Computed values

At the r²SCAN+U level, monoclinic strontium cobalt tungstate shows a magnetization M of 0.00 μB/atom.
At the r2SCAN level, tetragonal Ag2 Ba1 K1 Po4 in I4mm shows a magnetization M of 0.00 μB/atom.
At the r2SCAN level, Pd5Si2 in C2/c shows a magnetization M of 0.00 μB/atom.
At the r2SCAN level, cubic In3 Rh1 Sc4 in Im3̄m shows a magnetization M of 0.00 μB/atom.
According to r2SCAN, cubic SRO has a magnetization M of 0.42 μB/atom. Experiment gives SrRuO3 (GdFeO3-type orthorhombic perovskite, Pnma) a saturation moment per atom of 0.32 μB (approximate).
At the r²SCAN+rVV10 level, tetragonal As1 Te2 Y3 in I4/mmm shows a magnetization M of 0.00 μB/atom.
At the HSE06 level, chalcopyrite BeSnP₂ shows a magnetization M of 0.00 μB/atom.
According to r2SCAN, hexagonal Co2 Ni3 Th1 in P6/mmm has a magnetization M of 0.59 μB/atom.
At the rev-vdW-DF2 level, rhombohedral chromium germanium telluride (CrGeTe₃) in R3̄ shows a magnetization M of 0.60 μB/atom. In the lab, it shows a net moment of 0.6 μB/atom (roughly, at 2 K, by SQUID magnetometry, on a single crystal).
At the r²SCANh level, triclinic Be16 Bi1 Ge8 P31 Si8 in P1 shows a magnetization M of 0.00 μB/atom.
At the r²SCAN+rVV10 level, tetragonal Ac1 Mg1 Te1 in I4/mmm shows a magnetization M of 0.00 μB/atom.
According to r2SCAN, Li3CaAg2 in C2/m has a magnetization M of 0.00 μB/atom.